DFT results

Cd2Zn3Se5 [I-4m2], +1.2% biaxial strain in the (001) plane by SevenNet-0 (machine-learned potential) => volume 26 Å³ per atom
orthorhombic BaPbTi2O6 [Amm2], +0.8% uniaxial strain along [010] by PET-OMAD-S (machine-learned potential) => volume 13 Å³ per atom
LiCuGeSe3 [P1] by DFT-PBEsol => volume 22 Å³ per atom
V2Pt3 [Immm], +3% biaxial strain in the (100) plane by DFT (r2SCAN) => volume 15 Å³ per atom
monoclinic Cu2ZnGeSe3Te [Cm] by SevenNet-l3i5 (machine-learned potential) => volume 24 Å³ per atom
delafossite LaCuO2, +0.8% biaxial strain in the (10-10) plane by hybrid DFT (HSE06) => volume 18 Å³ per atom; vs measured: unstrained LaCuO2 (R-3m): volume = 18.10 Å³/atom (diffraction)
tetragonal Y12AlSn3 [P4/mmm] by DFT-PBEsol => volume 27 Å³ per atom
rhombohedral ScSiS3 [R-3] by SevenNet-0+D3(BJ) (machine-learned potential) => volume 20 Å³ per atom
orthorhombic Cs3H2F [Immm] by hybrid DFT (HSE06) => volume 31 Å³ per atom
rhombohedral Cs2SrTe2O8 [R-3m] by DFT (r2SCAN) => volume 20 Å³ per atom
trigonal BaScCoO6 [P312] by BEEF-vdW => volume 15 Å³ per atom
Pb2Ti3O8 [C2/m] by DFT (r2SCAN) => volume 14 Å³ per atom
trigonal NiAuAgIn2 [P3m1], -3% uniaxial strain along [11-20] by PET-OMat-S (machine-learned potential) => volume 20 Å³ per atom
orthorhombic NiMnSb2O8 [Cmmm] by SevenNet-0 (machine-learned potential) => volume 11 Å³ per atom
Zr6GeSb [Pm-3] by OFR2 => volume 21 Å³ per atom
CrCo7 [P4/mmm], -3% biaxial strain in the (001) plane by DFT-PBEsol (remark: doubtful) => volume 10 Å³ per atom
hexagonal Co3Mn [P-6m2] by BEEF-vdW (remark: doubtful) => volume 11 Å³ per atom
monoclinic ordered InBr0.8I0.2 [C2/m] by DFT (r2SCAN) => volume 37 Å³ per atom
monoclinic CuAl2S3I [Cm] by hybrid DFT (HSE06) => volume 23 Å³ per atom
tetragonal Ag2AuSn [P4/mmm] by MACE-MPA-0 (machine-learned potential) => volume 20 Å³ per atom
orthorhombic Y4PtAl3 [Pmm2], -3% biaxial strain in the (010) plane by DFT (r2SCAN) => volume 23 Å³ per atom
tetragonal MgPb4SSe4 [I4/m] by hybrid DFT (HSE06) => volume 27 Å³ per atom
rutile TaO2 by DFT (r2SCAN) => volume 12 Å³ per atom; vs measured: TaO2 (I41/a): volume = 11.31 Å³/atom (diffraction)
orthorhombic CI3F [Pnma] by r2SCAN+D3(BJ) => volume 32 Å³ per atom